| formula | symmetry | theory | remark | calculated E_gap [eV] | lab value |
|---|---|---|---|---|---|
| ScTlO2 | No. 166 | HSE06 | - | 1.46 | - |
| Ca2BaCl6 | No. 162 | HSE06 | - | 7.03 | - |
| Be2Ir3Si | No. 164 | PBEsol | - | 0.00 | - |
| Ru3CeB2 | No. 191 | r2SCAN | - | 0.00 | band gap = 0 eV (a metal, no gap) |
| SnPb3Se3I2 | No. 160 | HSE06 | - | 1.08 | - |
| InHSe2 | Cmc21 | HSE06 | - | 1.94 | - |
| DyPdSn | Pnma | r2SCAN | 4f levels left out | 0.00 | - |
| SnS | R3m | HSE06 | - | 0.27 | SnS (alpha-SnS, orthorhombic Pnma): band gap = 1.05 eV |
| caesium dibromochloride (CsBr2Cl) | No. 62 | DD-r2SCANH with spin-orbit coupling | - | 4.71 | - |
| Mg2K2H3F3 | No. 166 | HSE06 | - | 5.70 | - |
| InCuCaP2 | No. 156 | HSE06 | - | 0.65 | - |
| tetrafluorogermane (GeF4) | No. 217 | HSE06 | - | 8.07 | - |
| AgCd(NO2)3 | R3 | r2SCAN | - | 3.00 | - |
| β-gallium sesquiselenide | No. 9 | HSE06 | - | 2.12 | band gap = 1.96 eV (β, 300 K, indirect, electroabsorption) |
| MgYbS2 | No. 166 | HSE06 | - | 1.73 | - |
| CuGeSe2Br | No. 31 | HSE06 | - | 0.42 | - |
| AuAgO3 | No. 9 | HSE06 | - | 1.89 | - |
| alpha-lithium boronitride | - | DD-r2SCANH | - | 5.90 | - |
| SbAsO4 | No. 11 | r2SCAN+D4 | - | 3.90 | - |
| ZrCu2SeS2 | No. 51 | HSE06 | - | 0.79 | - |
| Ba2NF | Pmmn | r2SCAN | - | 0.77 | - |
| CoTaSi | No. 62 | r2SCAN | - | 0.00 | - |
| lithium metagermanate (Li2GeO3) | No. 36 | HSE06 | - | 5.71 | optical gap = 6.0 eV |
| TlH2SCl | No. 51 | DD-r2SCANH with spin-orbit coupling | - | 4.35 | - |
| Sn2CaAs2 | No. 164 | HSE06 | - | 0.00 | - |
| Al4NiY | No. 63 | LDA | - | 0.00 | - |
| ZnCu2GeO4 | No. 21 | HSE06 | - | 2.03 | - |
| In2CuLiO4 | No. 164 | r2SCAN | - | 0.76 | - |
| PtAsP | P213 | r2SCAN | - | 0.81 | - |
| ZnBa2S3 | No. 62 | HSE06 | - | 2.95 | band gap = 3.18 eV (powder, optical absorption spectrum) |
| LaFe4P12 | Im-3 | r2SCAN | - | 0.00 | band gap = 0 eV (LaFe4P12 type, a metal, no gap) |
| Li3NaF4 | No. 166 | r2SCAN | - | 8.69 | - |